First-principles data

Within HSE, orthorhombic C2N2S in Cmce, no. 64 is found to have a calculated band gap of 5.04 eV.
trigonal PbHgB4C16N16 in P-3m1, no. 164 was studied in HSE06+D3, where its calculated band gap equals 5.96 eV.
tetragonal Ag2ZnP2O7 in P42/mnm, no. 136 was studied in HSE, where its calculated band gap equals 4.04 eV.
tetragonal CdBeS2 in I-42d, no. 122 was studied in HSE, where its calculated band gap equals 3.56 eV.
Within r2SCAN+U, monoclinic Ca3AgV4(PO4)8 in C2/m, no. 12 is found to have a calculated band gap of 0.20 eV.
orthorhombic LiCaAsO4 in Cmcm, no. 63 was studied in HSE, where its calculated band gap equals 5.60 eV.
Ca9Sn3O2 in P-3m1 was studied in G0W0 with spin-orbit coupling, where its calculated band gap equals 0.71 eV.
Within optB86b-vdW, tetragonal LiHgPS4 in I-4, no. 82 is found to have a calculated band gap of 2.26 eV.
tetragonal ordered AgGa0.125Al0.875S2 in I-4, no. 82 was studied in r²SCAN, where its calculated band gap equals 2.38 eV.
MnGa3(NO2)4(NO3)16 in P1 was studied in HSE, where its calculated band gap equals 3.19 eV.
monoclinic K8Li8Pb7AlF48 in C2, no. 5 was studied in PBE0, where its calculated band gap equals 3.87 eV.
Within r2SCAN+U+rVV10, alpha-BiFeO3 is found to have a calculated band gap of 2.55 eV.
Within HSE, CuMg2InSe4 in Pmn21 is found to have a calculated band gap of 1.94 eV.
orthorhombic Ta3O8 in Pmma, no. 51 was studied in r²SCAN, where its calculated band gap equals 0.00 eV.
Within HSE, triclinic CaHf15O31 in P1, no. 1 is found to have a calculated band gap of 4.67 eV.
Within HSE06 with spin-orbit coupling, rhombohedral YInSe2 in R-3m, no. 166 is found to have a calculated band gap of 1.15 eV.
Within r2SCAN+rVV10, orthorhombic Mg2CdS3 in Cmc21, no. 36 is found to have a calculated band gap of 3.19 eV.
Within HSE, tetragonal Ag8Cd15Al8WO32 in I-4, no. 82 is found to have a calculated band gap of 0.00 eV.
orthorhombic Bi2MgO5 in Pbca, no. 61 was studied in G0W0 with spin-orbit coupling, where its calculated band gap equals 2.01 eV.
orthorhombic Rb2Mn3S4 in Ibam, no. 72 was studied in HSE, where its calculated band gap equals 3.43 eV.
Ruddlesden-Popper Ba2ZrO4 in I4/mmm, no. 139 was studied in G0W0 with spin-orbit coupling, where its calculated band gap equals 5.19 eV.
Within r2SCANh, PbMg7Zn24O32 in P1 is found to have a calculated band gap of 2.11 eV.
MgZrN2 in P63/mmc was studied in HSE, where its calculated band gap equals 1.09 eV.
Within r2SCAN+rVV10, rhombohedral AgScSeS in R3m, no. 160 is found to have a calculated band gap of 1.27 eV.
B1 RbI was studied in HSE, where its calculated band gap equals 4.91 eV. Experimentally, it has a band gap of 6.1 eV (rocksalt).
monoclinic LaSb3Te6 in P21/m, no. 11 was studied in G0W0 with spin-orbit coupling, where its calculated band gap equals 0.70 eV.
cubic Pu3InN in Pm-3m, no. 221 was studied in r²SCAN, where its calculated band gap equals 0.00 eV.
Within G0W0 with spin-orbit coupling, monoclinic YWN3 in C2/c, no. 15 is found to have a calculated band gap of 3.47 eV.
tetragonal SrCu2GeS4 in I-42m, no. 121 was studied in HSE, where its calculated band gap equals 1.84 eV. As measured, SrCu2GeS4 (trigonal) has a band gap of 2.8 eV.
InGaSeS in P-3m1 was studied in G0W0 with spin-orbit coupling, where its calculated band gap equals 1.98 eV.
Within r²SCAN, tetragonal La2Rh4SnSb3 in P4mm, no. 99 is found to have a calculated band gap of 0.00 eV.
hexagonal Cr12P7 in P-6, no. 174 was studied in r2SCAN+rVV10, where its calculated band gap equals 0.00 eV.